Rb2ScAgCl6 (P4/mmm, #123), +2% uniaxial strain along [110]; DFT-PBEsol (remark: doubtful); electron band mass: 3.61 m0
ZrWHf2N4 (P-3m1, #164); PET-OMat-S (machine-learned potential); elastic stiffness c44: 124.2 GPa; isotropic Poisson ratio (VRH): 0.288; polycrystalline longitudinal elastic wave velocity v_l: 5.883 km/s; shear sound speed (polycrystalline): 3.209 km/s; θ_D^el: 468.7 K
La2Au2MgSn (P3m1, #156); PET-OMat-S (machine-learned potential); heat of formation: -0.71 eV atom⁻¹
In4P3Cl3 (Cm, #8); DFT-PBE; average distance from the In site to its first coordination shell: 2.714 Å
hexagonal cesium magnesium chloride (P6_3/mmc, #194), -0.75% uniaxial strain along [0001]; DFT (LDA); calculated E_g^dir: 5.081 eV; vs measured: unstrained CsMgCl3 (P63/mmc): band gap = 8.5 eV
Nb3Cr3Ga2 (Pmm2, #25); DFT (r2SCAN) (remark: doubtful); net magnetic moment μ: 0.04 μ_B/atom
NiAl (R-3m), +0.8% biaxial strain in the (0001) plane; EAM (force field); strain energy per atom: 1.453 meV/atom; mean in-plane stress (negative in compression): 2.321 GPa
LiErTa (P6_3/mmc, #194); PET-OMat-S (machine-learned potential); elastic stiffness c44: 20.39 GPa
ZnTlGaO4 (R3m); DFT-PBE; lowest zone-centre optic mode frequency (negative when imaginary): 71.44 1/cm
titanium disulfide (TiS2) (P6_3/mmc, #194), -0.5% uniaxial strain along [0001]; DFT (LDA); lowest zone-centre optic mode frequency (negative when imaginary): 21.99 1/cm
ZrO2 (Pbcn), +4.5% shear strain between [100] and [001]; DFT-PBEsol (remark: doubtful); electron band mass: 1.24 m0
Al2PAs (P3m1); DFT (LDA); elastic stiffness c33: 165.0 GPa; elastic stiffness c44: 34.13 GPa; isotropic Poisson ratio (VRH): 0.280; empirically estimated Vickers hardness: 6.377 GPa; polycrystalline longitudinal elastic wave velocity v_l: 6.661 km/s; shear sound speed (polycrystalline): 3.680 km/s
Co (Fm-3m); DFT-PBE; DOS within ~0.2 eV of E_F: 1.184 states/eV per atom; average v_F: 3.708 10⁵ m/s; spin polarization around the Fermi energy: -73.46 %; G_H: 104.9 GPa; Hill Young's modulus E_H: 271.2 GPa; elastic stiffness c11: 300.8 GPa; vs measured: Young's modulus = 199.7 GPa (β (fcc), 298 K), C11 = 225 GPa (298 K); Co (P63/mmc): shear modulus = 80 GPa (298 K)
GeSiN2O (Cm, #8); DFT (r2SCAN); reciprocal of the direction-averaged inverse hole effective mass: 1.774 m0
LaFe2Si2 (I4/mmm, #139); DFT-PBEsol; DOS within ~0.2 eV of E_F: 0.703 states/eV per atom
IrPtO4 (Cmmm, #65), +1% uniaxial strain along [100]; DFT-PBE; distance from oxygen to the furthest atom in its first coordination sphere: 2.036 Å; average strain perpendicular to the loading direction: -0.176 %
Ca2TiNbO6 (P4/mmm, #123); DFT-PBEsol; heat of formation: -3.05 eV atom⁻¹
manganese telluride (MnTe) (Fm-3m, #225), at 3 GPa; DFT-PBE; net magnetic moment μ: 2.21 μ_B/atom
Mg6ZnSe7 (R-3m); MACE-MPA-0 (machine-learned potential); volume: 20.6 A^3/atom
La3Re2O10 (C2/m, #12), -0.75% biaxial strain in the (001) plane; DFT-PBE; spin polarization around the Fermi energy: 8.35 %; largest on-site spin moment: 0.226 μ_B; strain energy per atom: 1.011 meV/atom; mean in-plane stress (negative in compression): -1.329 GPa
Cd2SSe (Pm, #6); DFT-PBE; volume: 27.8 A^3/atom
CuCoGeO4 (Imma, #74); PBE+U; net magnetic moment μ: 0.29 μ_B/atom
Bi2Al4O9 (Pbam, #55), -1.5% biaxial strain in the (001) plane; DFT-PBEsol; volume: 11.7 A^3/atom; vs measured: unstrained Bi2Al4O9 (Pbam): volume = 11.91 Å³/atom (300 K, diffraction)
RuCo2Si6 (P-3m1); DFT (r2SCAN); volume: 13.3 A^3/atom